Within DFT (LDA), InSn in #123 ([100] axis strained uniaxially by -2%) (remark: doubtful: the k-mesh, or the interpolation on it, may be too coarse) is found to have an elastic strain energy of 2.593 meV/atom and a uniaxial tensile stress (negative in compression) of -1.761 GPa.

Within DFT (r2SCAN), Si₅GeP₈ in #9 is found to have a volume per atom of 20.7 Å^3/atom.

Within DFT (PBEsol), Mg₂PtCu in #123 is found to have a frequency of the lowest Γ-point optical mode (negative values denote imaginary frequencies) of -32.79 cm⁻¹.

Within DFT (r2SCAN), In2Ga2AsP2Sb in P2 (-2% biaxial strain in the (100) plane) (remark: without LO-TO splitting) is found to have an ω_max(Γ) of 322 cm⁻¹.

BaSbAsO₆ in #149 (pressurized to 16 GPa) was studied in hybrid DFT (HSE06), where its a-axis lattice constant equals 4.996 Å, its unit cell dimension c equals 5.385 Å, its D_calc equals 6.134 g/cm^3, its average nearest-neighbor distance ⟨d_NN⟩ equals 1.905 Å, its smallest first-neighbour distance of oxygen equals 1.809 Å and its longest O bond length in the first coordination shell equals 1.947 Å.

Within PET-OMat-S (machine-learned potential), chalcopyrite cadmium tin arsenide in #122 (under biaxial strain of -0.5% in the (100) plane) is found to have an elastic strain energy of 0.228 meV/atom and an avg. in-plane stress (+ = tension) of -0.255 GPa.

Within WC, Sr₄Mg₂Sb₃As in #8 is found to have an E_f of -1.05 eV atom⁻¹.

Within HSE12s+SOC, TaW2C2 in Immm is found to have a volume per atom of 11.8 Å^3/atom.

Within hybrid DFT (HSE06), CdPb₂SnTe₄ in #10 (at the lattice parameters of MgPb₂SnTe₄) is found to have a calculated E_g of 0.00 eV.

CsNdS₂ in #194 (pressurized to 1 GPa) was studied in DFT (r2SCAN), where its net magnetic moment μ equals 0.75 μB per atom.

Cs₂Na₃LiSbAs in #6 was studied in r2SCAN+D3(BJ) (remark: doubtful), where its one-third of the trace of the high-frequency dielectric tensor equals 6.100 and its zero-frequency electronic refractive index (directional average) equals 2.470.

Within hybrid DFT (HSE06), lithium peroxide in #62 is found to have a calculated E_g of 4.31 eV. In the lab, LiO (P63/mmc) shows an optical gap of 3.0 eV (powder, 295 K, UV/Vis diffuse reflectance).

Within PET-OMAD-S (machine-learned potential), Ag₂HgGeS₂Te₂ in #42 (at the lattice parameters of Ag₂HgSnS₂Te₂) is found to have a frequency of the lowest Γ-point optical mode (negative values denote imaginary frequencies) of 16.78 cm⁻¹.

Within r2SCAN+D3(BJ)-ATM, K2ThSnS4 in P2/m is found to have a calculated E_g of 1.66 eV.

Within AM05, IrIn₂ in #123 is found to have a volume per atom of 19.9 Å^3/atom.

Within PET-OMat-S+D3(BJ) (machine-learned potential), YScAl₂N₄ in #12 is found to have a frequency of the lowest Γ-point optical mode (negative values denote imaginary frequencies) of 187.1 cm⁻¹.

Rb4HFBr2 in P2/m was studied in DFT (PBEsol), where its static dielectric constant equals 7.3.

Within DFT (PBEsol), Pb₂CdSSe₂ in #44 is found to have a frequency of the lowest Γ-point optical mode (negative values denote imaginary frequencies) of 12.88 cm⁻¹.

Within DFT (LDA), MgZnO₂ in #160 (under biaxial strain of -2% in the (0001) plane) is found to have a volume per atom of 11.1 Å^3/atom.

Within DFT (r2SCAN), Ir₄N in #221 is found to have a volume per atom of 13.2 Å^3/atom.

Al3GaP2N2 in I4/mmm was studied in LDA (VWN), where its near-Fermi-level density of states (DOS, window half-width ≈ 0.4 eV) equals 0.261 states/eV per atom.

Within hybrid DFT (HSE06), Al₂PAs in #26 (pressurized to 6 GPa) is found to have a calculated minimum direct band gap of 2.451 eV.

Within DFT (PBEsol), Tl₂In₂BrCl₅ in #1 is found to have a volume per atom of 31.7 Å^3/atom.

Within DFT (r2SCAN), Li₂AcGaSe₃S in #8 (remark: without LO-TO splitting) is found to have an ω_max(Γ) of 360 cm⁻¹.